We ran AM05 on AgAlSe₂ (space group P-4m2, tetragonal) (biaxially strained by +3% in the (001) plane, cell otherwise fixed) and found that its calculated bandgap is 0.6 eV. In the lab, unstrained AgAlSe2 (I-42d) shows a band gap of 2.55 eV.
When Ti₅Co₄Pt (space group P4/mmm, tetragonal) is calculated with r²SCAN, the net magnetic moment μ is 0.3 μB per atom.
We ran r2SCAN+D3(BJ) on C16H6Cl2N4 (space group P21/c) (at 1 GPa) and found that its ΔV/V is -6.256 %.
When Mg3RuPd2InPb2 (space group Amm2) (on the lattice of Mg3RuPd2InGe2) is calculated with r²SCAN (remark: doubtful), the near-Fermi-level density of states (DOS, window half-width ≈ 0.2 eV) is 0.360 states/eV per atom.
We ran LDA on Nb5Mo (space group P-3m1) and found that its volume is 17 Å³ per atom.
When Y₂TaNbN₄O₂ (space group Pm, monoclinic) is calculated with HSE, the ΔEf is -2.0 eV/atom.
We ran OFR2 on SnV₂S₆ (space group C2/m, monoclinic) (ferromagnetic (010) planes stacked antiferromagnetically) (remark: doubtful: it includes the strain energy of another functional's geometry) and found that its total energy referenced to the ferromagnetically initialised calculation is 91.00 meV per V atom.
When BaMg₂Ag₄ (space group I4/mmm, tetragonal) is calculated with r²SCAN, the near-Fermi-level density of states (DOS, window half-width ≈ 0.2 eV) is 0.309 states/eV per atom.